According to LDA, SnGeSi2O8 (space group Pmmm) (uniaxially strained by +2.4% along [010], zero transverse strain) has a hole conductivity effective mass (directional harmonic mean) of 1.449 m_0.
At the PBE0 level, zinc blende GaSb (space group F-43m) shows a theoretical E_gap of 1.28 eV. Measurements on it find a band gap of 0.68 eV (sphalerite, 298 K).
According to r²SCAN, K3MoI6 (space group Fm-3m) (same cell size and shape as K3MoBr6) has a hole conductivity effective mass (directional harmonic mean) of 1.617 m_0 and a largest on-site spin moment of 2.153 Bohr magnetons.
According to PBEsol, LiBiO3 (space group R-3c) has a ρ_calc of 7.309 g/cm³, a mean distance to the closest neighbouring atom of 1.951 angstrom, a lattice constant a of 5.404 angstrom, a unit-cell parameter c of 14.22 angstrom and an average distance from the Bi site to its 6 nearest neighbors of 2.113 angstrom.
At the r2SCAN+rVV10 level, GaBN2 (space group P-62m) shows a ρ_calc of 4.014 g/cm³, a mean distance to the closest neighbouring atom of 1.559 angstrom, a lattice constant a of 4.928 angstrom, a unit-cell parameter c of 6.407 angstrom and an average distance from the Ga site to its 3 nearest neighbors of 1.819 angstrom.
At the PBE level, Cu6SbAsS8 (space group Pm) (ε_biax = -2.4% in the (100) plane) shows a near-Fermi-level density of states (DOS, window half-width ≈ 0.4 eV) of 0.285 states/eV per atom, a ΔE vs. the undeformed cell of 10.38 meV per atom and an average in-plane stress (tensile positive) of -3.503 GPa.
According to PBEsol, rock-salt LiBr (space group Fm-3m) (+1.8% shear strain between [001] and [110]) has a one-third of the trace of the high-frequency dielectric tensor of 3.543, a directionally averaged long-wavelength refractive index of 1.882 and a minimum optical phonon frequency ω_min at the Γ point (imaginary modes negative) of 226.7 cm⁻¹. In experiments on unstrained LiBr (Fm-3m), the electronic permittivity is 3.17. In experiments on unstrained LiBr (NaCl type, Fm-3m), the refractive index is 1.784 (at 589 nm, 291 K).
According to WC, TlCl (space group Pm-3m) has an atomic volume of 26.3 A^3/atom. In the lab, TlCl (Pm-3m) shows a volume of 29.68 Å³/atom (diffraction).